Calculated properties

When ZrO₂ in #14 (same cell size and shape as TiO₂) is calculated with DFT-PBEsol (remark: without LO-TO splitting), the maximum zone-center phonon frequency (no LO-TO splitting) is 836 cm⁻¹. Experiment gives unstrained ZrO2 (monoclinic, P21/c) a highest zone-centre phonon of 753 cm⁻¹ (powder, Raman spectroscopy). We ran MACE-MPA-0 (machine-learned potential) on ZrSiGeO6 in P2 (remark: without LO-TO splitting) and found that its maximum zone-center phonon frequency (no LO-TO splitting) is 979 cm⁻¹. We ran DFT (LDA) on CuGaAl in #69 (remark: without LO-TO splitting) and found that its maximum zone-center phonon frequency (no LO-TO splitting) is 305 cm⁻¹. When ordered Hf₀.₁₂₅Zr₀.₈₇₅N in #139 is calculated with PET-OMat-S (machine-learned potential) (remark: without LO-TO splitting), the maximum zone-center phonon frequency (no LO-TO splitting) is 475 cm⁻¹. When Hf₄TiCN₄ in #160 is calculated with SevenNet-0 (machine-learned potential) (remark: without LO-TO splitting), the maximum zone-center phonon frequency (no LO-TO splitting) is 564 cm⁻¹. When rock-salt PbTe (+2.4% uniaxial deformation along [001]) is calculated with DFT-PBEsol (remark: without LO-TO splitting), the maximum zone-center phonon frequency (no LO-TO splitting) is 44 cm⁻¹. In experiments on unstrained PbTe (Fm-3m), the highest zone-centre phonon is 31.69 cm⁻¹ (300 K, zone-centre TO phonon). When Ba₂TiNbO₆ in #123 is calculated with SevenNet-l3i5 (machine-learned potential) (remark: without LO-TO splitting), the maximum zone-center phonon frequency (no LO-TO splitting) is 504 cm⁻¹. When Cs₂SnClI₅ in #107 (at p = 4 GPa) is calculated with DFT-PBE (remark: without LO-TO splitting), the maximum zone-center phonon frequency (no LO-TO splitting) is 254 cm⁻¹. We ran MACE-MPA-0 (machine-learned potential) on W₂MoSi₆ in #21 (-1% uniaxial deformation along [001]) (remark: without LO-TO splitting) and found that its maximum zone-center phonon frequency (no LO-TO splitting) is 445 cm⁻¹. When ordered Hf₀.₅Ti₀.₅N in #187 is calculated with SevenNet-l3i5 (machine-learned potential) (remark: without LO-TO splitting), the maximum zone-center phonon frequency (no LO-TO splitting) is 739 cm⁻¹. When L21 Rh₂CuSn (biaxially strained by +3.6% in the (001) plane) is calculated with MACE-MPA-0 (machine-learned potential) (remark: without LO-TO splitting), the maximum zone-center phonon frequency (no LO-TO splitting) is 176 cm⁻¹. When RuCo₂PdSi₈ in #160 is calculated with PET-OMat-S (machine-learned potential) (remark: without LO-TO splitting), the maximum zone-center phonon frequency (no LO-TO splitting) is 364 cm⁻¹. When Zn₂NCl in #156 (biaxially strained by +1% in the (0001) plane) is calculated with PBE+D3(BJ) (remark: without LO-TO splitting), the maximum zone-center phonon frequency (no LO-TO splitting) is 587 cm⁻¹. We ran SevenNet-l3i5+D3(BJ) (machine-learned potential) on LuScO₂Cl₂ in #99 (remark: doubtful: it relaxed to a cell whose proportions differ from the given one's by over 8%; without LO-TO splitting) and found that its maximum zone-center phonon frequency (no LO-TO splitting) is 562 cm⁻¹. When ordered Ge₀.₇₅Si₀.₂₅ in #115 (+2% uniaxial deformation along [001]) is calculated with Tersoff (force field) (remark: without LO-TO splitting), the maximum zone-center phonon frequency (no LO-TO splitting) is 422 cm⁻¹. When a sheet of ZrS2 (+2% biaxial strain in its plane) is calculated with DFT-PBE (remark: without LO-TO splitting), the maximum zone-center phonon frequency (no LO-TO splitting) is 319 cm⁻¹. We ran SevenNet-l3i5 (machine-learned potential) on CuZnAs in #216 (remark: without LO-TO splitting) and found that its maximum zone-center phonon frequency (no LO-TO splitting) is 149 cm⁻¹. We ran DFT-PBEsol on 3C-SiC in #216 (biaxially strained by -1% in the (111) plane) (remark: without LO-TO splitting) and found that its maximum zone-center phonon frequency (no LO-TO splitting) is 807 cm⁻¹. As measured, unstrained SiC (3C (zinc blende), F-43m) has a highest zone-centre phonon of 797.5 cm⁻¹ (292 K, FTIR reflectance). When SiC3O8 in C2 is calculated with SevenNet-l3i5 (machine-learned potential) (remark: without LO-TO splitting), the maximum zone-center phonon frequency (no LO-TO splitting) is 1232 cm⁻¹. We ran PET-OMat-S (machine-learned potential) on TaRuO4 in Cmmm (remark: without LO-TO splitting) and found that its maximum zone-center phonon frequency (no LO-TO splitting) is 705 cm⁻¹. When AuIn2Sb2 in C2/c is calculated with PET-OMat-S (machine-learned potential) (remark: without LO-TO splitting), the maximum zone-center phonon frequency (no LO-TO splitting) is 123 cm⁻¹. When Cu2O in R-3m (+2.4% uniaxial strain along [1-100], other dimensions held) is calculated with PET-OMAD-S (machine-learned potential) (remark: doubtful: it relaxed to a cell whose proportions differ from the given one's by over 8%; without LO-TO splitting), the maximum zone-center phonon frequency (no LO-TO splitting) is 668 cm⁻¹. In experiments on unstrained Cu2O (cuprite, Pn-3m), the highest zone-centre phonon is 605 cm⁻¹ (single crystal, infrared reflectance with Kramers-Kronig transformation). We ran SevenNet-l3i5 (machine-learned potential) on Sn8S2Se3Te3 in Pmm2 (remark: without LO-TO splitting) and found that its maximum zone-center phonon frequency (no LO-TO splitting) is 216 cm⁻¹. We ran SevenNet-l3i5 (machine-learned potential) on Au₂AgSn in #187 (remark: without LO-TO splitting) and found that its maximum zone-center phonon frequency (no LO-TO splitting) is 144 cm⁻¹. When In₂GaP₃ in #119 is calculated with DFT-PBEsol (remark: without LO-TO splitting), the maximum zone-center phonon frequency (no LO-TO splitting) is 342 cm⁻¹. We ran SevenNet-l3i5 (machine-learned potential) on CaY6Ag in P-6m2 (remark: without LO-TO splitting) and found that its maximum zone-center phonon frequency (no LO-TO splitting) is 140 cm⁻¹. We ran DFT-PBEsol on α′-Ag₃In (biaxially strained by +1% in the (110) plane) (remark: without LO-TO splitting) and found that its maximum zone-center phonon frequency (no LO-TO splitting) is 155 cm⁻¹. We ran PBE+D3(BJ) on Ba₅Ge₃H in #140 (remark: without LO-TO splitting) and found that its maximum zone-center phonon frequency (no LO-TO splitting) is 748 cm⁻¹. We ran PET-OMat-S (machine-learned potential) on SnHf₂SiO₈ in #44 (remark: without LO-TO splitting) and found that its maximum zone-center phonon frequency (no LO-TO splitting) is 809 cm⁻¹. We ran r²SCAN+D3(BJ) on tetragonal KNbO₃ (+0.8% uniaxial deformation along [100]) (remark: without LO-TO splitting) and found that its maximum zone-center phonon frequency (no LO-TO splitting) is 599 cm⁻¹. Experimentally, unstrained KNbO3 (orthorhombic perovskite, Amm2) has a highest zone-centre phonon of 600 cm⁻¹ (ceramic, 300 K, Raman). We ran PET-OMat-S (machine-learned potential) on RbWO3 in Pm-3m (remark: without LO-TO splitting) and found that its maximum zone-center phonon frequency (no LO-TO splitting) is 524 cm⁻¹. When AuCuGa₄ in #31 is calculated with PET-OMat-S (machine-learned potential) (remark: without LO-TO splitting), the maximum zone-center phonon frequency (no LO-TO splitting) is 193 cm⁻¹.